compound, space group, case, functional, remark, result, measured
MgReSbBi, I4/mmm, at 3 GPa, WC, -, density of states within about 0.2 eV of the Fermi level 0.780 states/eV per atom, -
SnSi4C5, I-4, -, GFN1-xTB (tight binding), -, hole mass (harmonic mean over directions) 0.777 m_e; shear modulus (Hill average) 120.3 GPa; Young's modulus (Hill average) 298.9 GPa; elastic constant C11 326.7 GPa; elastic constant C12 113.1 GPa, -
TaTiN2, P-6m2, -, HSE06+D3(BJ), -, magnetic moment 0.2 μB per atom, -
Ge2Si, I4/mmm, -, DFT-PBE, -, density 5.138 g/cm³; mean distance to the nearest neighbour 2.725 Å; lattice constant a 3.255 Å; lattice constant c 10.58 Å; shortest distance from Si to another atom 2.725 Å, -
YCd4SbO4, P4/mmm, -, DFT-PBE, -, lattice constant a 4.746 Å; lattice constant c 8.196 Å; density 6.515 g/cm³; mean distance to the nearest neighbour 2.341 Å; shortest distance from Sb to its first shell of neighbours 2.982 Å; longest distance from Sb to its first shell of neighbours 2.982 Å, -
InAlPSb, Pmm2, -, DFT-r2SCAN, -, lowest optical phonon at the zone centre (negative if imaginary) 69.63 cm⁻¹, -
ScRuP, P-62m, -2% biaxial strain in the (0001) plane, DFT-PBE, -, "density of states within about 0.2 eV of the Fermi level 0.335 states/eV per atom; energy relative to the unstrained cell 13.09 meV/atom; mean in-plane stress, positive in tension -7.055 GPa", -
Li9Ge4, P63/mmc, -, revPBE+D3(BJ), doubtful: it includes the strain energy of another functional's geometry, formation energy -0.4 eV per atom, -
Mg2ZrTiS6, R3, [11-20] axis strained uniaxially by -2%, DFT-PBE, -, lattice constant a 6.360 Å; lattice constant c 17.56 Å; density 3.121 g/cm³; mean distance to the nearest neighbour 2.466 Å; shortest distance from Ti to its first shell of neighbours 2.384 Å; longest distance from Ti to its first shell of neighbours 2.516 Å, -
wurtzite AlN, P63mc, -, HSE06@PBE, -, theoretical band gap 5.4 eV, "band gap 6.2 eV (wurtzite, 300 K, direct)"
SnGeSi3, Cm, -, vdW-DF-cx, -, theoretical band gap 0.3 eV, -
Sr2FeGe2O7, P-421m, -, PBE+U, -, largest spin moment on one atom 3.710 μB, -
MgLa2O4, I4/mmm, (001) in-plane biaxial strain of -0.8%, DFT-r2SCAN, -, "energy relative to the unstrained cell 1.586 meV/atom; mean in-plane stress, positive in tension -2.151 GPa", -
D03 Fe3Ga, Fm-3m, -, DFT-r2SCAN, -, magnetic moment 1.8 μB per atom, -
rock-salt TiN, Fm-3m, -1% uniaxial strain along [001], PBE+D3(BJ)-ATM, without LO-TO splitting, highest zone-center phonon 561 cm⁻¹, -
ZrCdH3, Cmcm, -, SevenNet-l3i5 (machine-learned potential), -, bulk modulus 62 GPa, -
GeAs2S2Te2, I-4m2, -, DFT-PBEsol, -, volume 23 Å³ per atom, -
TiS2 (titanium disulfide), P-3m1, -, GFN1-xTB (tight binding), doubtful: it relaxed to a cell whose proportions differ from the given one's by over 8%, volume 17 Å³ per atom, volume 18.96 Å³/atom (diffraction)
SnGeTe2, -, two-dimensional (2D) nanosheet, PBE+SOC, doubtful, ionization energy 3.8 eV, -
zinc-blende titanium carbide, F-43m, -, DFT-HSE06, -, theoretical smallest direct gap 1.100 eV, -
Ge3N4, P31c, -1% biaxial strain in the (0001) plane, HSE06@PBE, -, theoretical smallest direct gap 4.002 eV, -
HfZr2Nb2N5, I4mm, at 10 GPa, BLYP, -, volume 12 Å³ per atom, -
BaZrO2, R3m, "-3% strain along [0001], no Poisson relaxation", DFT-PBEsol, doubtful, density of states within about 0.2 eV of the Fermi level 0.336 states/eV per atom, -
Co2NiFe, I4/mmm, -, DFT-PBEsol, -, density of states within about 0.2 eV of the Fermi level 0.978 states/eV per atom; mean Fermi velocity 3.105 10⁵ m/s; spin polarisation near the Fermi level -63.87 %; largest spin moment on one atom 2.507 μB, -